With DFT (PBEsol), we obtain for the (010) surface of SnGe₄Se₂Te₃ [Cm] (8.2 Å film) a CBM depth below vacuum of 4.13 eV.
With rev-vdW-DF2, we obtain for a sheet of orthorhombic GeS [Pnma] (1 layer) a CBM depth below vacuum of 3.52 eV. As measured, GeS (Pnma) has an electron affinity of 4.11 eV (photoemission ionisation energy minus band gap).
Calculations on the (110) surface of GeSiO₄ [C222₁] (5.0 Å film) with DFT (PBEsol) yield a CBM depth below vacuum of 4.30 eV.
With r2SCAN meta-GGA, we obtain for the (11-20) surface of C₂Si [P3m1] (8.8 Å film) a CBM depth below vacuum of 4.85 eV.
Calculations on the (110) surface of 3C-SiC (6.2 Å film, hydrogen-capped) with HSE06@PBE yield a CBM depth below vacuum of 2.31 eV.
Calculations on the (001) surface of monoclinic ZrO₂ (8.0 Å film) with DFT (PBE) (remark: doubtful: the cells may differ in a second way, such as a distortion that only some of them made, so their differences needn't come from the stated change) yield a CBM depth below vacuum of 3.17 eV. Experiment gives ZrO2 (phase not stated) an electron affinity of 2.07 eV.
With r2SCAN meta-GGA, we obtain for the (010) surface of BiSbTe₄ [C2/m] (4.6 Å film) a CBM depth below vacuum of 3.55 eV.
Calculations on a sheet of BiInSe2Te [R3m] (3 layers) with PBE+D3(BJ) (remark: doubtful) yield a CBM depth below vacuum of 4.83 eV.
Calculations on the (100) surface of Ga2AlSb3 [Imm2] (6.6 Å film) with DFT (PBE) yield a CBM depth below vacuum of 4.58 eV.
With DFT (PBEsol), we obtain for the (101) surface of Na₄SSe [P4/mmm] (11.5 Å film) a CBM depth below vacuum of 1.82 eV.
Calculations on the (100) surface of Sc₂O₃ [C2/m] (22.6 Å film) with DFT (PBEsol) yield a CBM depth below vacuum of 2.79 eV.
With DFT (PBEsol), we obtain for a (11-20) film of CsKBr₂ (about 7 Å thick) a CBM depth below vacuum of 1.56 eV.
With r2SCAN+D3(BJ)-ATM, we obtain for the (11-20) surface of Ga₂PSb [R3m] (6.2 Å film) a CBM depth below vacuum of 4.80 eV.
Calculations on the (010) surface of γ-AlH₃ (11.1 Å film) with DFT (PBE) yield a CBM depth below vacuum of 3.40 eV.
Calculations on the (010) surface of Ga₄AsSb₃ [Cm] (6.4 Å film) with HSE06+D3(BJ) yield a CBM depth below vacuum of 4.48 eV.
With PBE+SOC, we obtain for the (100) surface of matlockite (PbFCl) [P4/nmm] (4.1 Å film) a CBM depth below vacuum of 3.77 eV.